Simulation summary

Calculations on CdAg$_2$SiSSe$_3$ in Cm with PET-OMat-S (machine-learned potential) yield a shear modulus (Hill average) of 16.41 GPa, a Young's modulus (Hill average) of 44.28 GPa, a Poisson's ratio (Hill average) of 0.350, a longitudinal speed of sound in a polycrystal of 3.735 km/s, a transverse speed of sound in a polycrystal of 1.795 km/s and an elastic Debye temperature of 204.2 K. With DFT-LDA, we obtain for Au$_4$PdCa$_5$ in P4/mmm (remark: doubtful: it includes the strain energy of another functional's geometry) an energy of formation of -0.76 eV per atom. With PET-OMat-S (machine-learned potential), we obtain for Zn$_9$Ni$_2$Hf$_3$ in Immm a lowest optical phonon at the zone centre (negative if imaginary) of 15.47 cm⁻¹. With HSE, we obtain for the (001) surface of ScAgSe2 in P212121 (13.1 Å film) a mean distance to the nearest neighbour of 2.636 Å, a distance between the film's outermost nuclei of 12.69 Å and a shortest distance between two atoms of 2.507 Å. With GGA-PBEsol, we obtain for the (100) surface of SnAg$_5$ in Cmmm (8.4 Å thick layer) a theoretical band gap of 0.00 eV. With GGA-PBEsol, we obtain for the (11$\bar{2}$0) surface of Fe$_2$LaSi in R$\bar{3}$m (8.1 Å thick layer) a surface energy of 1.79 J/m². Calculations on Bi$_2$Sn$_2$Cu$_3$Au in P3m1 with PET-OMat-S (machine-learned potential) yield a bulk modulus of 68 GPa. Calculations on a thin film exposing the (0001) face of Co$_3$V (~14 Å thick, outermost Co replaced by Ni) with r²SCAN yield a density of states within about 0.2 eV of the Fermi level of 0.856 states/eV per atom. Calculations on Zr8Bi in I4/mmm with SevenNet-l3i5 (machine-learned potential) (remark: without LO-TO splitting) yield a top optical phonon of 178 cm⁻¹. Calculations on a neutral Sb vacancy (next to 1 Al and 3 Ga) in Ga4Al2P3Sb3 in Pm (24-atom cell, from the pure elements) with HSE (remark: doubtful: it includes the strain energy of another functional's geometry) yield a defect formation energy of 2.86 eV. Calculations on a K$_{\mathrm{Sr}}$ center in layered perovskite RuSr$_2$O$_4$ in I4/mmm (site fraction 1/10) with r²SCAN yield a substitution energy of 3.05 eV. Calculations on a neutral Au-on-Ta antisite in Hf2TaAu in P4/mmm (32-atom cell) with r²SCAN yield a density of states within about 0.4 eV of the Fermi level of 0.849 states/eV per atom. Calculations on Mg substituting for Ca in scheelite-type CaMoO4 in I41/a (1 in 8) with HSE yield a theoretical widest gap near the Fermi level of 4.898 eV and a theoretical gap between filled and empty levels of 4.898 eV. In experiments on undoped CaMoO4 (I41/a), the band gap is 3.87 eV (powder, optical band gap). Calculations on the (001) surface of ZnCuPd$_3$ in Cmcm (4.0 Å thick layer) with HISS yield a work function of 5.00 eV. With r2SCAN-L, we obtain for a neutral Al$_{\mathrm{As}}$ center (next to 1 Al and 3 Ga) in Al$_2$Ga$_5$As$_3$Sb$_4$ in Imm2 (relative to the pure elements, supercell of 28 atoms) (remark: doubtful: it includes the strain energy of another functional's geometry) a defect formation energy of 2.28 eV. Calculations on the (110) surface of Ru2IrSi3 in P4/mmm (4.2 Å film) with r²SCAN yield a work function of 4.98 eV. Calculations on Mn5FeCo4 in P4/mmm with optPBE-vdW yield a net moment of 1.92 μB per atom. With PET-OMat-S (machine-learned potential), we obtain for NiMoAs in P$\bar{6}$2m a lowest optical phonon at the zone centre (negative if imaginary) of 137.1 cm⁻¹. With GGA-PBEsol, we obtain for ZnLiRbO$_2$ in C2/m a volume of 13.5 Å³ per atom. Calculations on the (101) surface of YB$_4$ in P4/mbm (5.2 Å thick layer) with optB88-vdW yield a work function of 4.02 eV. Measurements on YB4 (phase not stated) find a work function of 3.45 eV (1890 K, effective work function, approximate, thermionic emission). With SevenNet-0 (machine-learned potential), we obtain for La3IrAu in Cmcm an energy of formation of -0.72 eV per atom. Calculations on an Al$_{\mathrm{Zn}}$ center in Zn$_2$Cu$_2$Mg$_3$P$_4$ in P$\bar{3}$m1 (site fraction 1/8) with r²SCAN yield a lattice constant a of 3.906 Å, a lattice constant c of 13.66 Å, a mean distance from the doped site to its 7 nearest neighbours of 2.617 Å and a change in volume per atom of 0.826 %. Calculations on cubic perovskite URbO$_3$ with DFT-LDA yield a net moment of 0.20 μB per atom. Calculations on FePTe in P2$_1$/c with r²SCAN yield a lattice constant a of 6.048 Å, a lattice constant b of 5.938 Å and a lattice constant c of 6.033 Å. Calculations on Ga$_2$MoTa$_2$ in P4/mbm with AM05 (remark: doubtful: it includes the strain energy of another functional's geometry) yield an energy of formation of -0.24 eV per atom. Calculations on a neutral V$_{\mathrm{Zr}}$ center (site 3 of 3) in Zr$_2$S$_3$ in P$\bar{3}$1c (40-site supercell) with r2SCAN+SOC yield a density of states within about 0.4 eV of the Fermi level of 0.384 states/eV per atom. With GGA-PBEsol, we obtain for Ir substituting for Pt (next to 12 Pt) in Pt7Sn in Fm-3m (1 in 28) a substitution energy of 0.37 eV. With r²SCAN, we obtain for the (100) surface of MnSr$_2$TeO$_6$ in I4/m (5.6 Å thick layer) (remark: not the ground state) an ionization potential of 5.33 eV. Calculations on PdIrLa$_2$ in Amm2 with PET-MAD-S 1.6 (machine-learned potential) yield an energy of formation of -0.81 eV per atom. Calculations on the (100) surface of LaTiGe in P4/nmm (6.2 Å film) with r²SCAN (remark: doubtful) yield a net moment of 0.24 μB per atom. Calculations on Au substituting for Ti in BaTiO3 in Amm2 (1 in 6) with r²SCAN yield a substitution energy of 11.08 eV. Calculations on a Sn$_{\mathrm{Si}}$ center in AlSiCN in P3m1 (site fraction 1/18) with r²SCAN yield a lattice constant a of 3.107 Å, a lattice constant c of 5.042 Å, a mean distance from the doped site to its 4 nearest neighbours of 2.072 Å and a change in volume per atom of 1.434 %.